DFT results

[AM05] β-AuTi3: net moment = 0.0 μB/atom
[DFT (PBE)] RbPSe6 in Pca2_1, No. 29: energy of formation = -0.4 eV/atom
[AM05] C15 Al2Ca in Fd-3m, No. 227: volume = 21 Å³/atom; vs experiment: volume 21.49 Å³/atom (diffraction)
[r2SCAN0] hetaerolite (Mn2ZnO4): lattice constant a = 5.684 Å, lattice constant c = 9.195 Å; vs experiment: a = 8.077 Å (tetragonally distorted spinel)
[B3LYP] Co3Al2Si3O12 in Ia-3d (remark: in its own antiferromagnetic order): net moment = 0.0 μB/atom
[revPBE+D3] inverse spinel Fe2NiO4 in Imma, No. 74 (remark: D3 may have made this false): isotropic shear modulus = 59.5 GPa, isotropic Young's modulus = 161 GPa, isotropic Poisson's ratio = 0.353; vs experiment: Fe2NiO4 (Fd-3m): shear modulus 73.4 GPa (polycrystal, 298 K), Young's modulus 180 GPa, Poisson's ratio 0.327 (polycrystal, 298 K)
[r2SCAN+D3] post-perovskite PtCaO3: volume = 11 Å³/atom; vs experiment: volume 11.40 Å³/atom (diffraction)
[QSGW with the vertex] Cs2In2Te6O16 in P-1, No. 2, geometry optimized with r2SCAN: calculated band gap = 5.8 eV